Compound & Symmetry & System & Functional & Remark & Result & measured \\
\hline
L12 PtFe₃ & - & -3% biaxial strain in the (111) plane & HSE06 & - & theoretical band gap Eg 0.00 eV & - \\
magnesium carbodiimide (MgCN₂) & #166 & -2% uniaxial strain along [11-20] & PBEsol & - & average volume per atom 10.7 Å^3/atom & - \\
strontium molybdate(VI) (SrMoO₄) & #141 & - & r2SCAN & - & lowest optical phonon frequency at Γ (imaginary shown as negative) 61.50 cm-1; average lattice thermal conductivity at 300 K 3.540 W m⁻¹ K⁻¹; κL (⊥ c, 300 K) 3.111 W m⁻¹ K⁻¹; κph ∥ c at 300 K 4.399 W m⁻¹ K⁻¹; average lattice thermal conductivity of the isotopically pure crystal at 300 K 3.558 W m⁻¹ K⁻¹ & SrMoO4 (I41/a): thermal conductivity 4.04 W/(m K) (in the basal plane, 295 K, quoted from Flournoy and Brixner 1965); SrMoO4 (tetragonal, I41/a): thermal conductivity 4.2 W/(m K) (single crystal, along c, 300 K) \\
Ba3ZrSn2O9 & P-3m1 & - & r2SCAN & - & lowest optical phonon frequency at Γ (imaginary shown as negative) 99.24 cm-1 & - \\
CuLaP₂ & #119 & - & LDA & - & lowest optical phonon frequency at Γ (imaginary shown as negative) 98.45 cm-1 & - \\
LaRbSe₂ & #166 & - & PET-OMAD-S (machine-learned potential) & - & average volume per atom 33.2 Å^3/atom & volume 33.60 Å³/atom (153 K, diffraction) \\
Ga₄Ni₂Y & #139 & - & HSE06 & - & formation energy from the elements -0.38 eV per atom & - \\
Mn₂Fr₂Br₅Cl & #38 & - & HSE06 & not the ground state & formation energy from the elements -1.67 eV per atom & - \\
AlIn₂BAs₄ & #38 & +0.75% biaxial strain in the (001) plane & r2SCAN & without LO-TO splitting & ω_max(Γ) 515 cm-1 & - \\
ZnRuBa₂O₆ & #225 & - & MACE-MPA-0 (machine-learned potential) & not the ground state & formation energy from the elements -1.95 eV per atom & - \\
FeIr2Rh2 & Cm & - & HSE06 & not the ground state & density of states within about 0.4 eV of the Fermi energy 0.560 states/eV per atom; electron spin polarization in an energy window around EF 4.30 %; largest local spin magnetic moment μ_spin 3.678 μ_B; formation energy referenced to the I4/m phases of FeIr₄ and FeRh₄ -7.894 meV per atom & - \\
Al₃RuNb₂ & #194 & - & MACE-MPA-0 (machine-learned potential) & without LO-TO splitting & ω_max(Γ) 424 cm-1 & - \\
Sc₂Ba₂O₅ & #123 & at 6 GPa & TASK & - & theoretical band gap Eg 3.07 eV & - \\
rock-salt titanium(IV) carbide & - & -1.5% uniaxial strain along [001] & AM05 & - & density of states within about 0.2 eV of the Fermi energy 0.148 states/eV per atom; Drude ħω_p (rms average over x, y and z) 3.607 eV; Drude plasma frequency for light polarized in the basal plane 3.616 eV; ħω_p,c 3.587 eV; ρ × λ (directional average) 23.59 10⁻¹⁶ Ω m²; in-plane ρ0 × λ (⊥ c) 23.25 10⁻¹⁶ Ω m² & - \\
Ga₃Ni₂Co & #123 & at 6 GPa & HSE06 & - & density of states within about 0.2 eV of the Fermi energy 0.235 states/eV per atom & - \\
Ga₈TeSe₇ & #156 & - & rVV10 & - & average volume per atom 26.5 Å^3/atom & - \\
nickel thiogallate (NiGa₂S₄) & #12 & - & rVV10 & - & formation energy from the elements -0.67 eV per atom & - \\
Mg₅S₃Te₂ & #44 & - & PET-MAD-S 1.6 (machine-learned potential) & - & Voigt–Reuss–Hill shear modulus 18.33 GPa; polycrystalline Young's modulus (Hill) 48.66 GPa; largest normal-mode wavenumber at the simulation cell's Brillouin-zone center 369.7 cm-1; Poisson's ratio (Hill) 0.328; polycrystalline longitudinal elastic wave velocity vl 4.916 km/s; transverse acoustic velocity vT in polycrystalline form 2.490 km/s & - \\
CaSrO₄ & #5 & - & r2SCAN & - & CBM effective mass 1.16 m₀ & - \\
AgCdBaGe₂ & #119 & - & PBEsol & without LO-TO splitting & ω_max(Γ) 209 cm-1 & - \\
HfTiCSi & Pmn21 & - & PET-MAD-S 1.6 (machine-learned potential) & doubtful: it relaxed to a cell whose proportions differ from the given one's by over 8% & Voigt–Reuss–Hill shear modulus 88.37 GPa; polycrystalline Young's modulus (Hill) 215.4 GPa; Poisson's ratio (Hill) 0.219; polycrystalline longitudinal elastic wave velocity vl 5.730 km/s; transverse acoustic velocity vT in polycrystalline form 3.437 km/s; Debye temperature derived from elastic moduli 461.2 K & - \\
InSrCsI₆ & #149 & - & r2SCAN & - & formation energy from the elements -1.47 eV per atom & - \\
YZnSn2 & P4/nmm & -0.5% biaxial strain in the (001) plane & TM & - & theoretical band gap Eg 0.00 eV & - \\
TaVC & Cm & - & SCAN+rVV10 & - & density of states within about 0.2 eV of the Fermi energy 0.418 states/eV per atom & - \\